First-principles data

Calculations on lanthanum calcium oxyborate (Ca4LaO(BO3)3) (space group Cm, #8) with LAK yield a bulk modulus K of 105 GPa. Calculations on galena (PbS) (space group Fm-3m) with HSE06+D3 (remark: of the electrons alone, at long wavelengths) yield a refr. index of 3.78 and a birefringence δ of 0.000. Experimentally, it has a refractive index of 3.9 (at 589 nm). Calculations on lawrencite (ferrous chloride) with r2SCAN0 yield an a of 3.600 Å and a lattice constant c of 18.271 Å. In the lab, it shows a = 3.593, c = 17.6 Å (CdCl2 type, 298 K). Calculations on orthopyroxene-type manganese metagermanate with MS2 yield a spin contribution to the Mn magnetic moment of 4.11 μ_B. Experiment gives it an ordered moment of 4.27 μB (orthopyroxene (enstatite type), for Mn, 1.1 K, second Mn sublattice, neutron diffraction). Calculations on Sn2SrSe4 (space group Fdd2, #43) (on the r2SCAN+rVV10 structure) with G0W0@HSE06 (remark: it relaxed far from the starting structure) yield a computed smallest direct gap of 2.40 eV. With PBE+D3, we obtain for skutterudite iridium triantimonide an a of 9.293 Å. Measurements on IrSb3 (Im-3) find a = 9.248 Å (skutterudite, 298 K). With DFT (r2SCAN), we obtain for zinc blende gallium arsenide (on the r2SCAN+D4 structure) an optical dielectric constant of 11.4. As measured, GaAs (F-43m) has an electronic permittivity of 10.9 (300 K). Calculations on TaPt3 (space group P21/m) with optB88-vdW yield a heat of formation of -0.7 eV/atom. With r2SCAN+U, we obtain for rock salt thulium monotelluride (4f electrons in the valence) a TO phonon wavenumber at the Brillouin zone centre of 107 cm^-1. Measurements on TmTe (Fm-3m) find a zone-centre TO phonon of 115 cm⁻¹ (IR reflectivity). Calculations on alpha-lithium nitride with DFT (PBEsol) yield an average volume per atom of 11 Å3/atom. When it is measured, the volume is 11.36 Å³/atom (diffraction). Calculations on NaBa2Cu3S5 (space group C2/m) with BEEF-vdW yield an a of 16.702 Å, a b of 5.618 Å, a lattice constant c of 10.475 Å and a lattice parameter β of 98.46 °. With HSE06 with spin-orbit coupling, we obtain for defect chalcopyrite HgGa2Se4 (space group I-4) (on the r2SCAN+rVV10 structure) a computed smallest direct gap of 1.75 eV. Measurements on it find a smallest direct gap of 1.95 eV (thiogallate, 300 K, optical). With DFT-LDA, we obtain for uranium trisilicide (USi3) (space group Pm-3m, #221) a spin contribution to the U magnetic moment of 0.00 μ_B. Calculations on NiPS3 (space group C2/m) (on the r2SCAN+rVV10 structure) with G0W0@r2SCAN+U yield a computed smallest direct gap of 3.41 eV. Experimentally, NiPS3 (C2/m) has an optical gap of 1.8 eV (roughly, the onset of absorption above weak d–d peaks, between 10 and 400 K, by spectroscopic ellipsometry, on a single crystal). Calculations on perovskite KMgF3 (space group Pm-3m) with DFT (r2SCAN) yield an average volume per atom of 13 Å3/atom. Experiment gives it a volume of 12.67 Å³/atom (diffraction). With B3LYP, we obtain for chalcopyrite copper gallium sulfide an a of 5.449 Å and a lattice constant c of 10.691 Å. In experiments on it, a = 5.351, c = 10.484 Å (chalcopyrite, single crystal, X-ray diffraction). With PBE0, we obtain for tetraindium triselenide (In4Se3) (space group Pnnm, #58) a heat of formation of -0.5 eV/atom. Calculations on Rh3Ti (space group Pm-3m, #221) with OFR2 yield an a of 3.807 Å. When Rh3Ti (Pm-3m) is measured, a = 3.815 Å (77.5 to 80 at% Rh, annealed 600 to 1630 C). With PBE+D3, we obtain for Zn2Ca (space group Imma, #74) an average volume per atom of 20 Å3/atom. Calculations on orthorhombic iridium monosilicide with B3LYP yield an a of 5.588 Å, a b of 3.361 Å and a lattice constant c of 6.274 Å. In the lab, it shows a = 5.546 Å (powder, on the paper's own axes). With rVV10, we obtain for TbRbSe2 (space group R-3m, #166) an a of 4.267 Å and a lattice constant c of 23.824 Å. In experiments on it, a = 4.22, c = 23.631 Å (153 K, X-ray diffraction). With AM05, we obtain for chalcopyrite lithium indium telluride an a of 6.517 Å and a lattice constant c of 12.640 Å. As measured, LiInTe2 (I-42d) has a = 6.418, c = 12.498 Å (chalcopyrite). With DFT-LDA, we obtain for filled skutterudite Fe4LaSb12 a magnetic moment of 0.0 Bohr magnetons per atom. Calculations on thallium bismuth telluride (TlBiTe2) (space group R-3m, #166) with r2SCAN+rVV10, corrected for spin-orbit coupling yield a heat of formation of -0.3 eV/atom. With HSE06+D3, we obtain for ceria (CeO2) (space group Fm-3m) an optical dielectric constant of 5.68. Measurements on CeO2 (Fm-3m) find an electronic permittivity of 5.31 (fluorite). With optB86b-vdW, we obtain for diamond cubic silicon (space group Fd-3m, #227) (remark: the same as without the splitting, since it has no polar mode) a highest Γ-point phonon frequency including LO-TO splitting of 506 cm^-1. In experiments on Si (Fd-3m), the zone-centre LO phonon is 521 cm⁻¹ (diamond, 298 K, Raman scattering). With hybrid DFT (HSE06), we obtain for alpha′-gallium(III) sulfide (space group Cc, #9) an a of 11.347 Å, a b of 6.499 Å, a lattice constant c of 7.076 Å and a lattice parameter β of 121.17 °. When Ga2S3 (Cc) is measured, a = 11.117 Å (monoclinic ordered metal-deficient zinc blende, Cc setting, powder XRD, on the paper's own axes). Calculations on cubic cadmium telluride with hybrid DFT (HSE06) yield a computed smallest direct gap of 1.48 eV. In the lab, CdTe (F-43m) shows a band gap of 1.45 eV (298 K). Calculations on praseodymium scandate (PrScO3) (space group Pnma, #62) with B3LYP (remark: of the electrons alone, at long wavelengths) yield a refr. index of 2.06 and a birefringence δ of 0.0472. As measured, PrScO3 (Pnma) has a refractive index of 2.2 (film, ellipsometry at 400 nm). With revPBE+D3, we obtain for cobalt antimonate (CoSb2O6) (space group P42/mnm, #136) (remark: D3 may have made this false) a spin contribution to the Co magnetic moment of 2.49 μ_B. In experiments on it, the ordered moment is 3.3 μB (powder, for Co, neutron diffraction). Calculations on GdRh2 (space group Fd-3m) with HSEsol yield a spin contribution to the Gd magnetic moment of 7.11 μ_B. Calculations on BiTl2P2S7 (space group C2/c, #15) with rev-vdW-DF2 yield an average volume per atom of 26 Å3/atom. Measurements on it find a volume of 25.30 Å³/atom (175 K, diffraction).